formula; symmetry; system; theory; remark; result; lab value
trigonal ordered In0.5Ga0.5S; P-3m1, no. 164; -; PET-OMAD-S+D3(BJ) (machine-learned potential); -; "elastic stiffness constant C44 12.67 GPa; Voigt-Reuss-Hill Poisson ratio ν_VRH 0.273"; -
MgCd2Zn5Te8; P3m1; -; GGA-PBEsol; doubtful: it includes the strain energy of another functional's geometry; formation energy per atom -0.41 eV atom⁻¹; -
trigonal Li4AlGa3O8; P-3m1, no. 164; -; GGA-PBE; -; CBM effective mass 0.37 m₀; -
trigonal CdZnSSe; P3m1, no. 156; +1% biaxial strain in the (0001) plane, other dimensions held; GGA-PBE; -; lowest q = 0 optical phonon frequency ν_opt (minus sign if imaginary) 46.61 cm⁻¹; -
monoclinic Hf3C2N; C2/m, no. 12; +1.5% biaxial strain in the (010) plane; PET-OMAD-S (machine-learned potential); -; volume per atom 12.2 A^3/atom; -
monoclinic CdAl2Se2Te2; C2, no. 5; +3% biaxial strain in the (001) plane, other dimensions held; GGA-PBEsol; -; "strain energy 12.00 meV atom⁻¹; mean in-plane stress (negative in compression) 2.168 GPa"; -
SrI2; Fm-3m; +3% biaxial strain in the (001) plane; GLLB-SC; doubtful; CBM effective mass 0.53 m₀; -
rhombohedral FeNi2TeO6; R3, no. 146; +1% biaxial strain in the (0001) plane; GGA-PBE; not the ground state; out-of-plane strain ε_⊥ for the (0001) orientation -0.976 %; -
trigonal NdCrTeO6; P-31c, no. 163; -; PBE+U; -; formation energy per atom -2.52 eV atom⁻¹; -
rhombohedral Pb2ZrRuO6; R3m, no. 160; at 8 GPa; MACE-MPA-0 (machine-learned potential); -; enthalpy difference with respect to the Fm-3m structure 0.00 meV atom⁻¹; -
hexagonal MoReS4; P-6m2, no. 187; on the lattice of MoReSe4; GGA-PBE; -; computed band gap 0.00 eV; -
trigonal HfPtSe4; P-3m1, no. 164; -; LDA; -; D(E) averaged from about 0.2 eV below to about 0.2 eV above E_F 0.158 states/eV per atom; -
orthorhombic silica; Pna21, no. 33; +1.2% uniaxial strain along [010]; HSE06@PBE; -; computed band gap 7.49 eV; unstrained SiO2 (amorphous): band gap 9.3 eV (photoconductivity)
monoclinic YSc6InN8; C2/m, no. 12; -; GGA-PBE; -; formation energy per atom -1.57 eV atom⁻¹; -
trigonal W2MoReSe8; P3m1, no. 156; -; PBE+D3(BJ); -; "D(E) averaged from about 0.4 eV below to about 0.4 eV above E_F 0.252 states/eV per atom; spin polarization ratio near the Fermi energy 7.31 %; highest spin moment of any atom 0.168 μB"; -
hexagonal Ti5Sn3; P63/mcm, no. 193; -; LDA; -; D(E) averaged from about 0.4 eV below to about 0.4 eV above E_F 0.985 states/eV per atom; -
tetragonal Fe6PtCo; P4/mmm, no. 123; -; PW91; -; computed band gap 0.00 eV; -
tetragonal BST50; P4mm, no. 99; +1.5% biaxial strain in the (001) plane; GGA-PBEsol; -; volume per atom 12.5 A^3/atom; -
beta-potassium bismuth sulfide; -; -; revPBE; -; computed band gap 1.44 eV; band gap 1.55 eV (powder, diffuse reflectance)
trigonal GaScInN3; P3m1, no. 156; -; GGA-PBE; -; Debye temperature derived from elastic moduli 550.4 K; -
cubic Pt2P; Fm-3m, no. 225; -; r²SCAN; -; "D(E) averaged from about 0.2 eV below to about 0.2 eV above E_F 0.878 states/eV per atom; Fermi-surface average of v_F 4.276 10⁵ m/s"; -
zinc-blende AlP; F-43m; -; PBE+D3(BJ); -; volume per atom 20.3 A^3/atom; -
tetragonal ordered ZnSe0.8Te0.2; I-4m2, no. 119; +2% biaxial strain in the (100) plane, other dimensions held; GGA-PBE; -; "strain energy 7.044 meV atom⁻¹; mean in-plane stress (negative in compression) 2.329 GPa"; -
monoclinic ordered Ge0.25Si0.75; Pm, no. 6; -4.5% biaxial strain in the (001) plane; GFN1-xTB (tight binding); -; "strain energy 53.27 meV atom⁻¹; mean in-plane stress (negative in compression) -8.786 GPa"; -